MnTe2 [#205], biaxially strained by +3% in the (110) plane, cell otherwise fixed by GGA-PBE -> calculated band gap 0.00 eV
YCu2InO4 [#12] by GGA-PBEsol -> calculated band gap 1.17 eV
W4MoN5 [Cm], at 8 GPa by revPBE -> volume 10.2 Å³/atom
HfZrSn2S8 [#6], +1% isotropic strain within the (001) plane by PBE+D3(BJ) -> mean electron effective mass 0.78 m_e
SiGe [#44] by GGA-PBE -> bulk modulus 68 GPa
rock-salt ErS, +2.4% strain applied along the [001] axis by GGA-PBE (remark: not the ground state) -> calculated band gap 0.00 eV
Ba3V2IrO9 [P63/mmc] by r²SCAN -> net magnetic moment 0.00 μB/atom
Ti2WVSi4 [#47] by revTPSS -> density of states within about 0.2 eV of the Fermi level 0.563 states/eV per atom
EuGa2S2Se2 [Pm], +3% biaxial strain in the (001) plane, other dimensions held by PET-OMat-S (machine-learned potential) -> energy relative to the unstrained cell 8.989 meV/atom, mean in-plane stress, positive in tension 1.755 GPa
SrRuO3 [Imma] by GGA-PBE -> net magnetic moment 0.37 μB/atom; vs observed: SrRuO3 (orthorhombic perovskite, Pnma): saturation moment per atom = 0.28 μB
InAlP2 [#115] by GGA-PBEsol -> lattice constant a 4.008 Å, lattice constant c 5.665 Å, density 3.718 g/cm³, mean distance to the nearest neighbour 2.420 Å, shortest distance from Al to its first shell of neighbours 2.385 Å, longest distance from Al to its first shell of neighbours 2.385 Å
CoNi2Al6 [P-3m1] by TPSS -> density of states within about 0.2 eV of the Fermi level 0.556 states/eV per atom
Ag3Pt [#221] by LAK -> volume 18.3 Å³/atom
SiGe5P8 [#6] by HSEsol -> calculated smallest direct gap 0.407 eV
Be2YN2Cl [#187], biaxially strained by +1.6% in the (0001) plane, cell otherwise fixed by HSE06@PBE -> calculated band gap 2.63 eV
Cd3HgTe4 [Pm] by GGA-PBE -> lattice constant a 7.657 Å, lattice constant b 4.674 Å, lattice constant c 8.073 Å, density 6.026 g/cm³, mean distance to the nearest neighbour 2.858 Å, β of the conventional cell 90.00 °
Pt2Si3 [P63/mmc] by GGA-PBE -> lowest optical phonon at the zone centre (negative if imaginary) -29.07 cm⁻¹
Pt2CuIn [P4/mmm] by MACE-MPA-0 (machine-learned potential) -> elastic constant C44 68.84 GPa, Poisson's ratio (Hill average) 0.338, longitudinal speed of sound in a polycrystal 4.021 km/s, transverse speed of sound in a polycrystal 1.991 km/s, elastic Debye temperature 264.9 K
Ag2In2SeTe3 [#5], +1.2% isotropic strain within the (001) plane by PET-MAD-S 1.6+D3(BJ) (machine-learned potential) -> energy relative to the unstrained cell 1.304 meV/atom, mean in-plane stress, positive in tension 0.541 GPa
Ba2AlTaSe6 [P4/mmm], at 1 GPa by GGA-PBE -> lattice constant a 5.080 Å, lattice constant c 10.23 Å, density 6.014 g/cm³, mean distance to the nearest neighbour 2.723 Å, shortest distance from Ba to its first shell of neighbours 3.455 Å, longest distance from Ba to its first shell of neighbours 3.762 Å
SnSiO4 [#4] by MACE-MPA-0+D3(BJ) (machine-learned potential) (remark: without LO-TO splitting) -> highest zone-center phonon frequency 1043 cm-1
FePI [#31] by r²SCAN -> lowest optical phonon at the zone centre (negative if imaginary) 104.0 cm⁻¹
Sc3InN4 [C2/m], C2/m order with 42% unlike pairs by GGA-PBEsol -> energy relative to the C2/m order with 46% unlike pairs -8.017 meV/atom
Zn4AlVO8 [#10], +0.8% strain applied along the [001] axis by GGA-PBE -> longest distance from Al to its first shell of neighbours 1.958 Å, mean transverse strain -0.176 %
TiO2 [#152], -1.5% strain applied along the [0001] axis by LDA -> calculated band gap 3.19 eV; vs observed: unstrained TiO2 (anatase, I41/amd): band gap = 3.18 eV
MgSiSb2 [#156] by r²SCAN -> density of states within about 0.2 eV of the Fermi level 0.341 states/eV per atom, mean Fermi velocity 3.325 10⁵ m/s
GaP [#194] by optB88-vdW (remark: without LO-TO splitting) -> highest zone-center phonon frequency 430 cm-1; vs observed: GaP (zinc blende, F-43m): highest zone-centre phonon = 367 cm⁻¹ (Raman spectroscopy)
NiAs-type MoN [P63/mmc], -1% uniaxial strain along [1-100] by PET-OMAD-S (machine-learned potential) -> volume 9.7 Å³/atom; vs observed: unstrained MoN (P63mc): volume = 10.01 Å³/atom (diffraction)
Pb2GeS3 [P-3m1], +2.4% biaxial strain in the (0001) plane by LDA -> calculated band gap 0.00 eV
Mg2TiB6 [#12] by GGA-PBE -> mean distance from the Ti site to its 12 nearest neighbours 2.428 Å
LiNbSO [Pmm2], -1.6% uniaxial strain along [100] by MACE-MPA-0 (machine-learned potential) -> volume 15.8 Å³/atom
WMoO6 [#51], Pmma site ordering, fraction of unlike pairs = 33% by vdW-DF2 -> formation energy -2.39 eV/atom